Computed values

PBE+D3(BJ) run on trigonal Al₂Te₃ (space group P3̄m1), under uniaxial strain of +2.4% in the [112̄0] direction finished: volume = 27 Å³ per atom
SevenNet-0 (machine-learned potential) run on monoclinic EuMn₄P₄Sc (space group P2/m), under uniaxial strain of +0.8% in the [010] direction finished: volume = 16 Å³ per atom
DFT-PBEsol run on trigonal Al₂As₃In₄Sb₃ (space group P3m1), under uniaxial strain of +0.8% in the [112̄0] direction finished: volume = 30 Å³ per atom
optB88-vdW run on hexagonal AsNi₂Sb (space group P6̄m2), 8 GPa finished: volume = 16 Å³ per atom
DFT-PBEsol run on ZnCdSc4Se8 (space group C2) finished: volume = 28 Å³ per atom
RPBE run on cubic Ag₃CdNiSe₄ (space group P4̄3m), without spin polarization finished: volume = 26 Å³ per atom
PET-OMAD-S+D3(BJ) (machine-learned potential) run on In2PCl (space group R3m) finished: volume = 28 Å³ per atom
PET-OMat-S (machine-learned potential) run on Ru5Ni (space group P-6m2) finished: volume = 13 Å³ per atom
DFT-PBEsol run on Ti3C2 MXene (space group P63/mmc) finished: volume = 12 Å³ per atom
PET-OMat-S (machine-learned potential) run on rhombohedral C₅Si₄Sn (space group R3m), under uniaxial strain of -1.5% in the [112̄0] direction finished: volume = 11 Å³ per atom
PET-OMAD-S (machine-learned potential) run on tetragonal Cl₆KPSn₂ (space group P4/mmm) finished: volume = 30 Å³ per atom
DFT-PBEsol run on monoclinic HfN₆Zr₅ (space group C2/m), +2% isotropic strain within the (100) plane finished: volume = 12 Å³ per atom
DFT-PBE run on tetragonal Cd₂Mn₂Sn (space group P4̄) finished: volume = 21 Å³ per atom
DFT-PBE run on hexagonal DyGe₄Mn₆Si₂ (space group P6/mmm) finished: volume = 14 Å³ per atom
PET-OMat-S (machine-learned potential) run on rhombohedral GaInO₃ (space group R32), +1% isotropic strain within the (0001) plane finished: volume = 12 Å³ per atom; vs measured: unstrained GaInO3 (P63/mmc): volume = 11.42 Å³/atom (diffraction)
MACE-MPA-0+D3(BJ) (machine-learned potential) run on hexagonal GaInSSe (space group P6̄m2), 6 GPa finished: volume = 22 Å³ per atom
MACE-MPA-0 (machine-learned potential) run on tetragonal GeTiY (space group P4/nmm), +2.4% isotropic strain within the (001) plane finished: volume = 22 Å³ per atom; vs measured: unstrained GeTiY (P4/nmm): volume = 20.85 Å³/atom (diffraction)
DFT-PBEsol run on triclinic CsSb₂Se₄ (space group P1̄) finished: volume = 30 Å³ per atom
PBE+D3(BJ) run on W2MoReS8 (space group Pm) finished: volume = 18 Å³ per atom
DFT-PBE run on IrCuAl2 (space group P3m1) finished: volume = 15 Å³ per atom
PW91 run on Cd2AsCl (space group P3m1), +2.4% biaxial strain in the (0001) plane finished: volume = 31 Å³ per atom
r²SCAN+rVV10 run on hexagonal GaInSe₂ (space group P6₃mc) finished: volume = 27 Å³ per atom
PBE+D3(BJ) run on SiS2 (space group Pa-3) finished: volume = 15 Å³ per atom; vs measured: SiS2 (I-42d): volume = 21.34 Å³/atom (diffraction)
DFT-PBE run on Ga2Al2N3As (space group P3m1), +2% uniaxial strain along [11-20] finished: volume = 14 Å³ per atom
PET-MAD-S 1.6 (machine-learned potential) run on rock-salt BiSc (space group Fm3̄m), under uniaxial strain of -0.5% in the [111] direction finished: volume = 27 Å³ per atom
DFT-PBEsol run on tetragonal AlCuIrNi (space group P4mm) finished: volume = 12 Å³ per atom
DFT-PBE run on orthorhombic HfN₄Ti₂Zr (space group F222) finished: volume = 11 Å³ per atom
DFT-PBEsol run on HfWN2 (space group P-6), +0.75% biaxial strain in the (0001) plane finished: volume = 11 Å³ per atom
optB86b-vdW run on tetragonal C₂Hf₂N₃Ti₃ (space group I4/mmm), +2.4% isotropic strain within the (001) plane finished: volume = 11 Å³ per atom
PET-OMat-S (machine-learned potential) run on Ti4Co7Ge6 (space group Im-3m), at 6 GPa finished: volume = 13 Å³ per atom
r²SCAN+D3(BJ) run on NbWMoS6 (space group Cm) finished: volume = 18 Å³ per atom
DFT-PBEsol run on tetragonal Li₂O₆SnW (space group P4/m), 2.5 GPa finished: volume = 11 Å³ per atom